First-principles data

Compound  Symmetry  Theory  Volume by a learned potential, on a structure that it relaxed and DFT didn't [Å³ per atom]  Formation energy by a learned potential, on a structure that it relaxed and DFT didn't [eV per atom]  Energy above rivals by a learned potential, on a structure that it relaxed and DFT didn't [meV per atom]  measured
lithium metagermanate  Imm2, orthorhombic  a learned potential, on a structure that the potential relaxed and DFT didn't  10.29  -2.228  49  Li2GeO3 (Cmc21): volume 10.66 Å³/atom (diffraction)
Mg3TiCo4Ge4  Pm, monoclinic  a learned potential, on a structure that the potential relaxed and DFT didn't  14.51  -0.339  39  -
SrFeSn2O6  P6_322, hexagonal  a learned potential, on a structure that the potential relaxed and DFT didn't  15.26  -2.057  145  -
HfMoI7  C2, monoclinic  a learned potential, on a structure that the potential relaxed and DFT didn't  41.53  -0.680  50  -
Li4Ba3Ti2N6  C2/m, monoclinic  a learned potential, on a structure that the potential relaxed and DFT didn't  14.66  -1.000  21  -
Y2InAs  P63/mmc  a learned potential, on a structure that the potential relaxed and DFT didn't  26.93  -1.069  114  -
cesium tetrafluoroargentate(III)  C2/m, monoclinic  a learned potential, on a structure that the potential relaxed and DFT didn't  17.83  -1.747  16  -
Li5BO4  Amm2, orthorhombic  a learned potential, on a structure that the potential relaxed and DFT didn't  9.35  -2.275  130  -
sodium orthogermanate  I-4, tetragonal  a learned potential, on a structure that the potential relaxed and DFT didn't  16.32  -1.798  181  -
Sc2Ni2Sb  P4/mbm, tetragonal  a learned potential, on a structure that the potential relaxed and DFT didn't  16.68  -0.676  125  -
ZrICl  Pnma, orthorhombic  a learned potential, on a structure that the potential relaxed and DFT didn't  26.69  -1.409  78  -
Ni2Al3V5O20  Cmcm, orthorhombic  a learned potential, on a structure that the potential relaxed and DFT didn't  10.77  -2.377  55  -
S3IBr  P-1, triclinic  a learned potential, on a structure that the potential relaxed and DFT didn't  29.48  -0.002  20  -
Tm3MgAl3  P-6m2, hexagonal  a learned potential, on a structure that the potential relaxed and DFT didn't  22.65  -0.218  156  -
Pb6V2S11  P-3, trigonal  a learned potential, on a structure that the potential relaxed and DFT didn't  27.93  -0.514  115  -
Pd2Sb  I4/mmm, tetragonal  a learned potential, on a structure that the potential relaxed and DFT didn't  16.68  -0.483  64  -
Rb2MgTi5O12  P21/m  a learned potential, on a structure that the potential relaxed and DFT didn't  12.50  -2.997  127  -
BaRhN  Cmcm, orthorhombic  a learned potential, on a structure that the potential relaxed and DFT didn't  22.33  -0.319  152  -
NaO  Pnma  a learned potential, on a structure that the potential relaxed and DFT didn't  12.16  -1.284  -139  Na2O2 (P-62m): formation enthalpy -511.7 kJ/mol (298 K); NaO (P-62m): volume 12.48 Å³/atom (diffraction)
Li7Si2AsO10  Cm, monoclinic  a learned potential, on a structure that the potential relaxed and DFT didn't  9.83  -2.593  21  -
Cs2Te  P-3m1  a learned potential, on a structure that the potential relaxed and DFT didn't  51.15  -1.084  119  Cs2Te (Pnma): formation enthalpy -363 kJ/mol (at 298.15 K, by solution calorimetry)
KCuCr2S4  C2, monoclinic  a learned potential, on a structure that the potential relaxed and DFT didn't  17.61  -0.904  32  -
K2Cu3O4  C2/m, monoclinic  a learned potential, on a structure that the potential relaxed and DFT didn't  15.69  -1.012  42  -
CoBeAs  Pnma  a learned potential, on a structure that the potential relaxed and DFT didn't  12.19  -0.202  123  -
Fe4V3O12  P1, triclinic  a learned potential, on a structure that the potential relaxed and DFT didn't  10.23  -2.016  82  -
NaMoF4  C2  a learned potential, on a structure that the potential relaxed and DFT didn't  14.78  -2.518  111  -
LiCoGe  P-3m1, trigonal  a learned potential, on a structure that the potential relaxed and DFT didn't  11.95  -0.236  53  -
aluminum metaborate  P2_1/c, monoclinic  a learned potential, on a structure that the potential relaxed and DFT didn't  9.16  -2.848  56  -
YPb  Cmcm, orthorhombic  a learned potential, on a structure that the potential relaxed and DFT didn't  27.98  -0.660  20  -
CaSmMn2O5  P2_1, monoclinic  a learned potential, on a structure that the potential relaxed and DFT didn't  12.93  -2.740  114  -
LaMgPt2  P6_3/mmc, hexagonal  a learned potential, on a structure that the potential relaxed and DFT didn't  20.74  -0.925  48  -
Cs3P7  P4_1, tetragonal  a learned potential, on a structure that the potential relaxed and DFT didn't  33.00  -0.487  20  -